formula  symmetry  method  average volume per atom [Å³/atom]  observed
GaSiAs  P3m1  DFT (r2SCAN)  22  -
chalcopyrite AgAlS2  I-42d  r2SCAN+D4  21  volume = 20.80 Å³/atom (diffraction)
NbI2Cl3  P-1  r2SCAN+rVV10  31  -
Li7Sr2Pt  R3m  DFT (r2SCAN)  25  -
LiGdS2  R-3m  DFT (r2SCAN)  21  -
KBaBi2O6  Fm-3m  DFT (r2SCAN)  16  -
Ba3Cu  P-6m2  DFT (r2SCAN)  51  -
Li3In3W2O12  R3  DFT (r2SCAN)  11  -
BaAc3  I4/mmm  DFT (r2SCAN)  48  -
Cu2SbS4  P-3m1  DFT (PBEsol)  19  -
Zr5AlPb3  P63/mcm  DFT (r2SCAN)  22  -
LaCu3PO  P4/nmm  r2SCAN+rVV10  15  -
YGaS  P4/nmm  r2SCAN+rVV10  21  -
ScOCl  R-3m  r2SCAN+rVV10  16  -
Ba3AsN  P63/m  r2SCAN+rVV10  30  -
CaGaSi  P-6m2  r2SCAN+rVV10  21  -